{"formula": "CsK3Cl4", "sg": "R-3m", "xc": "PET-OMat-S (machine-learned potential)", "remark": "without LO-TO splitting", "highest zone-center phonon [cm⁻¹]": 176}
{"formula": "(112̄0)-oriented trigonal Al₂GaP₂As surface", "sg": "P3m1", "case": "7.9 Å film", "xc": "PBE+D3(BJ)", "remark": "doubtful: it includes the strain energy of another functional's geometry", "surface energy [J/m²]": 1.01}
{"formula": "(1 1 0)-oriented rutile-type SiO₂ surface", "case": "5.9 Å film", "observed": "SiO2 (phase not stated): mean surface energy = 0.307 J/m² (silica)", "xc": "DFT (PBEsol)", "surface energy [J/m²]": 1.04}
{"formula": "monoclinic SnPt₂S₆", "sg": "C2/m", "xc": "rev-vdW-DF2", "volume [Å³ per atom]": 20.8}
{"formula": "rhombohedral GaN", "sg": "R3̄m", "case": "neutral interstitial lithium atom, 28-atom cell", "xc": "DFT (PBEsol)", "largest shift of a host atom [Å]": 0.245}
{"formula": "(1 0 0)-oriented orthorhombic ordered AlP₀.₂As₀.₈ surface", "sg": "Imm2", "case": "6.0 Å film", "xc": "DFT (PBEsol)", "electron affinity [eV]": 5.17}
{"formula": "hexagonal BAs", "sg": "P6₃/mmc", "case": "2D sheet, 1 layer", "xc": "PET-MAD-S 1.6 (machine-learned potential)", "remark": "doubtful: it includes the strain energy of another functional's geometry", "formation energy [eV per atom]": 0.25}
{"formula": "rock-salt AgBr", "sg": "Fm-3m", "observed": "volume = 24.07 Å³/atom (diffraction)", "xc": "PET-OMAD-S (machine-learned potential)", "volume [Å³ per atom]": 22.9}
{"formula": "(112̄0)-oriented hexagonal Ga₂AuBi₃ surface", "sg": "P6/mmm", "case": "8.2 Å film", "xc": "DFT (PBE)", "work function [eV]": 3.91}
{"formula": "Y2InCu", "sg": "P4/mmm", "case": "neutral Cu-on-In antisite, 32-atom cell, from the pure elements", "xc": "DFT (r2SCAN)", "formation energy [eV]": 0.64}
{"formula": "orthorhombic Si₂N₂O", "sg": "Cmc2₁", "case": "carbon dopant on a nitrogen site, 1 in 12", "xc": "DFT (PBE)", "net spin moment of the cell [μB]": 1, "largest spin moment on one atom [μB]": 0.372}
{"formula": "tetragonal ordered CdSe₀.₅S₀.₅", "sg": "P4̄m2", "xc": "DFT (r2SCAN)", "volume [Å³ per atom]": 27.2}
{"formula": "(1 0 0)-oriented tetragonal HfO₂ surface", "sg": "P4₂/nmc", "case": "3.6 Å film", "xc": "MS2", "ionization energy [eV]": 6.27}
{"formula": "trigonal TiSnS₃Se", "sg": "P3m1", "case": "neutral antisite tin on the titanium sublattice, 24-atom cell, from the pure elements", "xc": "DFT-LDA", "remark": "doubtful: it includes the strain energy of another functional's geometry", "formation energy [eV]": 2.96}
{"formula": "(101̄0)-oriented wurtzite InP surface", "sg": "P6₃mc", "case": "14.4 Å film", "observed": "InP (F-43m): ionisation energy = 5.75 eV", "xc": "DFT (PBE)", "ionization energy [eV]": 5.13}
{"formula": "(1 1 0)-oriented body-centered cubic Au surface", "case": "9.2 Å film", "observed": "Au (fcc, Fm-3m): work function = 5.2 eV (single crystal, (110) face)", "xc": "DFT (PBEsol)", "work function [eV]": 5.25}
{"formula": "monoclinic AgCdAsS₃", "sg": "Cc", "xc": "PET-OMat-S (machine-learned potential)", "elastic Debye temperature [K]": 199.8}
{"formula": "monoclinic NaCuO₂", "sg": "C2/m", "xc": "r²SCAN+D3(BJ)-ATM", "shear modulus (Hill average) [GPa]": 39.36, "Young's modulus (Hill average) [GPa]": 100.9, "Poisson's ratio (Hill average)": 0.281, "longitudinal speed of sound in a polycrystal [km/s]": 5.420, "transverse speed of sound in a polycrystal [km/s]": 2.990, "elastic Debye temperature [K]": 443.7}
{"formula": "orthorhombic Nb₂WMoSe₈", "sg": "Pmm2", "xc": "GFN1-xTB (tight binding)", "remark": "doubtful: it relaxed to a cell whose proportions differ from the given one's by over 8%", "density of states within about 0.4 eV of the Fermi level [states/eV per atom]": 0.566}
{"formula": "SnGeN2", "sg": "Ima2", "case": "(010) surface, 11.5 Å film", "xc": "DFT (PBEsol)", "computed band gap [eV]": 0.62}
{"formula": "InGaPSb", "sg": "R3m", "case": "(11-20) surface, 8.6 Å film", "xc": "DFT (PBE)", "electron affinity [eV]": 3.95}
{"formula": "(112̄0)-oriented trigonal Ga₂AlAs₃ surface", "sg": "P3m1", "case": "8.0 Å film", "xc": "DFT (PBEsol)", "ionization energy [eV]": 5.13}
{"formula": "(1 0 0)-oriented orthorhombic Mn₂HgS₃ surface", "sg": "Imm2", "case": "8.1 Å film", "xc": "revPBE", "electron affinity [eV]": 4.09}
{"formula": "TiTaAl4", "sg": "Amm2", "case": "Ga substituting for Al (site 3 of 4), 1 in 24", "xc": "DFT (PBE)", "substitution energy [eV]": 0.14}